With G0W0 from r2SCAN, we obtain for luberoite (Pt₅Se₄) a G0W0 electron lifetime at 2 eV of 6.3 fs, an inelastic mean free path of electrons at 2 eV from one-shot GW of 1.9 nm, an inelastic mean free path of electrons at 5 eV from one-shot GW of 0.8 nm, a quasihole lifetime at 2 eV from one-shot GW of 8.2 fs and a G0W0 hole inelastic mean free path at 2 eV of 1.4 nm. With r2SCAN meta-GGA, we obtain for Ga₃PSe₃ [No. 31] a ρ_calc of 4.77 g cm⁻³, an energy above the convex hull of competing phases of 6 meV atom⁻¹ and an atomization energy per atom of 3.43 eV atom⁻¹. Calculations on ZrSnO4 [P2/c] (temperature: 300) with r2SCAN meta-GGA yield a r2SCAN-BTE phonon thermal conductivity at 300 K, maximised over all directions of 14.10 W m-1 K-1, a κ_L (avg., isotopically pure, 300 K, r2SCAN-BTE) of 12.59 W m-1 K-1, a τ_4ph⁻¹/τ_tot⁻¹ for heat-carrying modes (r2SCAN-BTE, T = 300 K) of 2.6 %, a Λ_50 at 300 K (phonon BTE, r2SCAN) of 46.6 nm, a lattice thermal conductivity κ_a at 300 K from r2SCAN BTE calculations of 13.82 W m-1 K-1 and a lattice contribution to the thermal conductivity along b at 300 K (Boltzmann transport, r2SCAN meta-GGA) of 10.02 W m-1 K-1. With linear response in r2SCAN, we obtain for SrLaGa₃ [No. 63] a r2SCAN e-ph coupling parameter λ (incl. SOC correction, if any) of 0.51. With HSE06 hybrid DFT, we obtain for RaZnOSe [No. 63] a calculated energy band gap of 2.64 eV. Calculations on MnFe₅Ge₃ [No. 162] with r2SCAN meta-GGA yield a mean atomic volume of 12.6 Å^3/atom. With r2SCAN meta-GGA, we obtain for cubic calcium stannate a modulus of elasticity in shear of 96 GPa and a Young's modulus E of 242 GPa. As measured, CaSnO3 (Pnma) has a shear modulus of 88 GPa (powder, ultrasonic interferometry). With r2SCANh, of the electrons alone, at long wavelengths, we obtain for HgCdO₂ [No. 12] an optical birefringence of 0.334 and an optical index n of 2.184. Calculations on In4AsP3 [Amm2] with r2SCAN+rVV10 yield a ρ_calc of 4.98 g cm⁻³, an energy above the convex hull of competing phases of 4 meV atom⁻¹ and an atomization energy per atom of 3.39 eV atom⁻¹. With r2SCAN meta-GGA, we obtain for the (210) surface of MgCu4In [F-43m] a surface energy of 1.43 J m⁻². Calculations on α-quartz-type ferric phosphate [No. 152] with Boltzmann equation in r2SCAN+U yield an off-diagonal share of the phonon thermal conductivity at 300 K in an r2SCAN+U BTE calculation of 25.43 % and a mean relative phonon linewidth at 300 K (BTE, r2SCAN+U) of 4.94 %. Calculations on HoMgIn [No. 189] with r2SCAN meta-GGA yield an intrinsic resistivity at 300 K of 32.9 uOhm cm. Calculations on K₂PdC₂ [No. 164] with r2SCAN meta-GGA yield a mean atomic volume of 23.8 Å^3/atom. With r2SCAN meta-GGA, we obtain for Ta₃Al₂C [No. 213] a ρ_calc of 11.51 g cm⁻³, an energy above the convex hull of competing phases of -3 meV atom⁻¹, an atomization energy per atom of 6.94 eV atom⁻¹ and a N(E_F) of 0.28 per eV per atom. Calculations on CaSeO4 [I41/a] with r2SCAN meta-GGA yield an electronic dielectric permittivity ε_el (r2SCAN meta-GGA) of 3.10. With Boltzmann equation in r2SCAN, we obtain for CuAlGeS4 [I-4] a relative coherence contribution to the lattice thermal conductivity at 300 K (BTE, r2SCAN) of 0.79 %, an anisotropy factor κ_lat(max)/κ_lat(min) at T = 300 K from the BTE with the r2SCAN meta-GGA of 1.32, a lattice thermal conductivity along the least conductive direction at 300 K (r2SCAN) of 8.49 W m-1 K-1, an average phonon broadening relative to mode frequency at 300 K from the BTE with the r2SCAN functional of 1.60 % and a directionally averaged lattice thermal conductivity κ_L at 300 K from the r2SCAN phonon BTE of 9.39 W m-1 K-1.